{"compound": "B1 PbS", "system": "at 1 GPa", "method": "DFT (PBEsol)", "shear modulus (VRH average) [GPa]": 34.09, "modulus of elasticity (Hill average) [GPa]": 86.97, "c11 [GPa]": 160.1, "c12 [GPa]": 16.73, "c44 [GPa]": 19.67, "ν (Hill average)": 0.275, "observed": "PbS (cubic, Fm-3m) at ambient pressure: C44 24.8 GPa, Poisson's ratio 0.27 (polycrystal, 293 K); PbS (galena, Fm-3m) at ambient pressure: shear modulus 31.9 GPa (298 K, Voigt-Reuss-Hill average), Young's modulus 83.3 GPa (isotropic mean value for mineral), C12 28.9 GPa (298 K); PbS (rock salt, Fm-3m) at ambient pressure: C11 127 GPa (300 K)"}
{"compound": "AlB2-type ZrB2", "space_group": "P6/mmm, No. 191", "system": "at 7.5 GPa", "method": "PET-OMAD-S (machine-learned potential)", "shear modulus (VRH average) [GPa]": 217.9, "modulus of elasticity (Hill average) [GPa]": 503.1, "c11 [GPa]": 550.1, "c12 [GPa]": 50.53, "c13 [GPa]": 148.6, "c33 [GPa]": 392.7, "observed": "ZrB2 (P6/mmm) at ambient pressure: shear modulus 225 GPa (ceramic), Young's modulus 524 GPa (ceramic, 298 K, 99.4% dense, 0.5 wt% C sintering aid), C11 567.8 GPa (single crystal, 300 K), C12 56.9 GPa (single crystal, 300 K), C13 120.5 GPa (single crystal, 300 K), C33 436.1 GPa (single crystal, 300 K)"}
{"compound": "scheelite-type SrMoO4", "space_group": "I41/a", "method": "DFT (PBEsol)", "shear modulus (VRH average) [GPa]": 33.64, "modulus of elasticity (Hill average) [GPa]": 87.31, "c11 [GPa]": 120.2, "c12 [GPa]": 61.89, "c13 [GPa]": 46.10, "observed": "shear modulus 33.4 GPa (Hill average from single-crystal elastic constants, ultrasonic pulse), Young's modulus 87 GPa, C11 119 GPa (ultrasound velocities), C12 62 GPa (ultrasound velocities), C13 44.4 GPa (tetragonal)"}
{"compound": "Ti3Mo3Al2 intermetallic", "space_group": "R32, No. 155", "method": "EAM (force field)", "shear modulus (VRH average) [GPa]": 57.34, "modulus of elasticity (Hill average) [GPa]": 152.0, "c11 [GPa]": 208.9, "c12 [GPa]": 95.23, "c13 [GPa]": 121.8, "c33 [GPa]": 218.3}
{"compound": "YLi2B2C", "space_group": "I4/mmm, No. 139", "method": "PET-OMat-S (machine-learned potential)", "shear modulus (VRH average) [GPa]": 38.13, "modulus of elasticity (Hill average) [GPa]": 98.78, "c11 [GPa]": 139.0, "c12 [GPa]": 113.6, "c13 [GPa]": 12.07, "c33 [GPa]": 177.0}
{"compound": "zinc mercury telluride Zn3HgTe4", "space_group": "P-43m, No. 215", "method": "PET-OMAD-S (machine-learned potential)", "shear modulus (VRH average) [GPa]": 19.76, "modulus of elasticity (Hill average) [GPa]": 52.08, "ω_max(Γ) of the simulation cell [1/cm]": 179.4, "mixing energy relative to ZnTe and HgTe in the F-43m structure [meV per atom]": 9.675, "ν (Hill average)": 0.318, "longitudinal acoustic velocity (polycrystalline average) [km/s]": 3.408}
{"compound": "InGaN2", "space_group": "P3m1", "system": "-3% biaxial strain in the (0001) plane", "method": "DFT (PBEsol)", "shear modulus (VRH average) [GPa]": 71.87, "modulus of elasticity (Hill average) [GPa]": 190.7, "c11 [GPa]": 285.0, "c12 [GPa]": 138.3, "c13 [GPa]": 110.1}
{"compound": "cesium potassium iodide CsKI2", "space_group": "P4/mmm, No. 123", "method": "DFT (PBEsol)", "shear modulus (VRH average) [GPa]": 4.92, "modulus of elasticity (Hill average) [GPa]": 12.82, "ω_max(Γ) of the simulation cell [1/cm]": 83.21, "mixing energy relative to KI and CsI in the Fm-3m structure [meV per atom]": 26.59, "ν (Hill average)": 0.301, "longitudinal acoustic velocity (polycrystalline average) [km/s]": 2.226}
{"compound": "Ti2CuAg intermetallic", "space_group": "P4/mmm, No. 123", "method": "EAM (force field)", "shear modulus (VRH average) [GPa]": 33.05, "modulus of elasticity (Hill average) [GPa]": 90.18, "c11 [GPa]": 164.2, "c12 [GPa]": 67.63, "c13 [GPa]": 103.3, "c33 [GPa]": 121.1}
{"compound": "PbFCl-type BaFI", "method": "PET-OMAD-S (machine-learned potential)", "shear modulus (VRH average) [GPa]": 12.96, "modulus of elasticity (Hill average) [GPa]": 33.88, "c11 [GPa]": 48.99, "c12 [GPa]": 21.52, "c13 [GPa]": 25.66, "c33 [GPa]": 29.30, "observed": "C11 55.8 GPa (sound velocities), C33 31.9 GPa (sound velocities)"}
{"compound": "InGaBP3", "space_group": "Imm2, No. 44", "method": "DFT (PBEsol)", "shear modulus (VRH average) [GPa]": 52.48, "modulus of elasticity (Hill average) [GPa]": 132.9, "ν (Hill average)": 0.266, "HV (empirical estimate) [GPa]": 7.925, "longitudinal acoustic velocity (polycrystalline average) [km/s]": 6.174}
{"compound": "GaAl2SbP2", "space_group": "P3m1, No. 156", "method": "DFT (PBEsol)", "shear modulus (VRH average) [GPa]": 36.87, "modulus of elasticity (Hill average) [GPa]": 93.95, "c11 [GPa]": 121.2, "c12 [GPa]": 45.21, "c13 [GPa]": 37.16, "c33 [GPa]": 142.8}
{"compound": "half-Heusler ScAuSn", "space_group": "F-43m, No. 216", "method": "DFT (PBEsol)", "shear modulus (VRH average) [GPa]": 49.28, "modulus of elasticity (Hill average) [GPa]": 127.3, "c11 [GPa]": 150.6, "c12 [GPa]": 77.59, "c44 [GPa]": 60.27, "ν (Hill average)": 0.292}
{"compound": "B1 CsI", "method": "PET-OMAD-S (machine-learned potential)", "shear modulus (VRH average) [GPa]": 3.77, "modulus of elasticity (Hill average) [GPa]": 9.95, "c11 [GPa]": 22.34, "c12 [GPa]": 2.64, "c44 [GPa]": 1.72, "ν (Hill average)": 0.320, "observed": "CsI (CsCl type, Pm-3m): shear modulus 7.3 GPa, Poisson's ratio 0.256 (300 K, Hill average of measured single-crystal constants, ultrasonic pulse); CsI (cubic, Pm-3m): Young's modulus 18 GPa (293 K, polycrystal average from single-crystal data)"}
{"compound": "sodium yttrium sulfide NaYS2", "space_group": "R-3m, No. 166", "system": "at 0.5 GPa", "method": "PET-OMAD-S (machine-learned potential)", "shear modulus (VRH average) [GPa]": 35.72, "modulus of elasticity (Hill average) [GPa]": 87.46, "c11 [GPa]": 108.3, "c12 [GPa]": 30.58, "c13 [GPa]": 28.32, "c33 [GPa]": 87.56}
{"compound": "antifluorite Rb2S", "space_group": "Fm-3m", "system": "+0.8% biaxial strain in the (001) plane", "method": "DFT (PBEsol)", "shear modulus (VRH average) [GPa]": 8.00, "modulus of elasticity (Hill average) [GPa]": 20.84, "strain energy [meV per atom]": 0.007, "average in-plane normal stress (+ tensile, − compressive) [GPa]": 0.277, "ν (Hill average)": 0.301}